Calculated properties

Y2Si2O7 (P21/m), -1% uniaxial strain parallel to [100]
functional: DFT (PBEsol)
elastic strain energy: 0.446 meV atom⁻¹
σ_uniaxial (tensile > 0): -1.062 GPa

ZrSnSe2Te2, two-dimensional (2D) nanosheet
functional: rev-vdW-DF2
remark: doubtful
work function: 5.33 eV

TiGeSi (C2/c), under biaxial strain of +1.6% in the (001) plane
functional: DFT (PBEsol)
DOS near EF (about ±0.2 eV): 0.357 states/eV per atom
elastic strain energy: 6.089 meV atom⁻¹
average in-plane stress (tensile positive): 4.556 GPa

ordered Sn0.5Si0.5O2 (Cmmm)
functional: PBE+U
calculated minimum vertical band gap: 1.822 eV

Na4Ag4SeSTe2 (I4mm)
functional: HSE06@PBE
calculated minimum vertical band gap: 0.939 eV

GaS, two-dimensional (2D) nanosheet
functional: RPBE
electron effective mass m*: 0.23 mₑ

SrHgAsBr (Pmm2)
functional: PET-MAD-S 1.6 (machine-learned potential)
enthalpy of formation: -1.09 eV atom⁻¹

ordered Mg0.25Zn0.75O (Pm), pressure: 8 GPa
functional: WC
calculated minimum vertical band gap: 1.282 eV
measured: Mg0.25Zn0.75O (alloy, P63mc): band gap = 3.83 eV (film, optical absorption)

wurtzite ZnSe (P63mc), under biaxial strain of +2% in the (0001) plane
functional: Stillinger-Weber (force field)
elastic strain energy: 6.592 meV atom⁻¹
average in-plane stress (tensile positive): 2.383 GPa

MoSeTe, two-dimensional (2D) nanosheet
functional: DFT (PBE)
enthalpy of formation: -0.46 eV atom⁻¹

α-Al
functional: r2SCAN+D3(BJ)
elastic stiffness constant C44: 54.96 GPa
Poisson's ratio (Hill): 0.283
polycrystalline longitudinal sound velocity: 7.543 km/s
polycrystalline transverse sound velocity: 4.153 km/s
θD from the mean sound velocity: 551.7 K
measured: C44 = 28.34 GPa (single crystal, 298 K), Poisson's ratio = 0.34 (bulk), longitudinal speed of sound = 6.42 km/s (polycrystal, 295 K), transverse speed of sound = 3.1 km/s (273 K), Debye temperature = 375 K

Ga2AlPAs2 (I-4m2), (001) in-plane biaxial strain of +3%, no out-of-plane cell relaxation
functional: DFT (PBE)
elastic strain energy: 17.94 meV atom⁻¹
average in-plane stress (tensile positive): 4.071 GPa

CsCl-type LaAg (Pm-3m)
functional: DFT (r2SCAN)
DOS near EF (about ±0.2 eV): 0.850 states/eV per atom
Fermi-surface average of vF: 5.295 10⁵ m/s

LiAg2Sb (Fm-3m)
functional: MACE-MPA-0 (machine-learned potential)
atomic volume: 19.1 Å³ per atom

PbCaSn2O6 (P4/mmm)
functional: r2SCAN+rVV10
enthalpy of formation: -2.01 eV atom⁻¹

Zn7S2Se5 (R3m)
functional: DFT (LDA)
atomic volume: 20.9 Å³ per atom

zincblende Si0.5Ge0.5 (F-43m), under biaxial strain of +1.6% in the (110) plane
functional: DFT (PBEsol)
lowest zone-center optical phonon frequency (negative if imaginary): 391.5 cm^-1

Li2PbMoSe4 (Pmm2), pressure: 2 GPa
functional: MACE-MPA-0 (machine-learned potential)
atomic volume: 21.8 Å³ per atom

ordered TiSe0.5Te1.5, two-dimensional (2D) nanosheet
functional: DFT (PBE)
remark: doubtful
valence band maximum below the vacuum level: 5.17 eV

Cs3BiSbBr9 (P3m1), +1.2% uniaxial strain along [1-100]
functional: PET-OMAD-S (machine-learned potential)
elastic strain energy: 0.225 meV atom⁻¹
σ_uniaxial (tensile > 0): 0.154 GPa

ordered Zr0.5Ti0.5O2 (Cmmm), under biaxial strain of -1.6% in the (100) plane
functional: DFT (PBEsol)
a: 6.692 Å
lattice parameter b: 6.599 Å
lattice parameter c: 3.058 Å
ρ: 4.994 g/cm3
nearest-neighbor distance averaged over all atoms: 1.977 Å
distance from titanium to the closest atom in its first coordination shell: 1.959 Å
measured: unstrained Zr0.5Ti0.5O2 (orthorhombic, Pbcn): density = 5.15 g/cm³ (theoretical density from unit cell)

BaPbTiSnO6 (I-4)
functional: MACE-MPA-0+D3(BJ) (machine-learned potential)
atomic volume: 13.2 Å³ per atom

ordered Hf0.8Zr0.2N (I4/m)
functional: DFT (r2SCAN)
DOS near EF (about ±0.2 eV): 0.298 states/eV per atom

MoCl3, two-dimensional (2D) nanosheet, both in-plane lattice constants changed by +1.2%
functional: MACE-MPA-0 (machine-learned potential)
elastic strain energy: 0.610 meV atom⁻¹
mean normal membrane stress (tension positive): 0.200 N/m

rocksalt CdSe
functional: DFT (PBE)
Poisson's ratio (Hill): 0.304
polycrystalline longitudinal sound velocity: 3.814 km/s
polycrystalline transverse sound velocity: 2.022 km/s
θD from the mean sound velocity: 234.3 K
measured: CdSe (P63mc): Poisson's ratio = 0.37, longitudinal speed of sound = 3.57 km/s (single crystal, low temperature, resonant Brillouin scattering), transverse speed of sound = 1.59 km/s, Debye temperature = 181 K

GaAl6BN8 (P-42m)
functional: PET-OMAD-S (machine-learned potential)
elastic stiffness constant C44: 170.9 GPa
Poisson's ratio (Hill): 0.252
empirically estimated Vickers hardness: 18.69 GPa
polycrystalline longitudinal sound velocity: 10.05 km/s
polycrystalline transverse sound velocity: 5.784 km/s
θD from the mean sound velocity: 889.3 K

SnHgTeSe, two-dimensional (2D) nanosheet, uniaxial strain εyy = -0.75%, y in-plane and ⊥ shortest lattice vector
functional: DFT (PBE)
remark: doubtful: the k-mesh, or the interpolation on it, may be too coarse
DOS near EF (about ±0.2 eV): 0.412 states/eV per atom

AlGaPAs (Pmc21)
functional: DFT (PBEsol)
electron effective mass m*: 0.23 mₑ

LiPtInGa (F-43m), using the LiPtAgGa cell parameters
functional: DFT (PBEsol)
lowest zone-center optical phonon frequency (negative if imaginary): 142.9 cm^-1

WSe2, sheet, on the lattice of PtSe2
functional: DFT (r2SCAN)
work function: 5.00 eV

KY2CuS4 (Cmcm)
functional: r2SCAN+rVV10
atomic volume: 22.4 Å³ per atom
measured: volume = 22.50 Å³/atom (diffraction)

CaBe2Ge2-type SrPt2As2, under biaxial strain of -3% in the (001) plane
functional: DFT (PBEsol)
DOS near EF (about ±0.2 eV): 0.462 states/eV per atom
elastic strain energy: 12.48 meV atom⁻¹
average in-plane stress (tensile positive): -3.323 GPa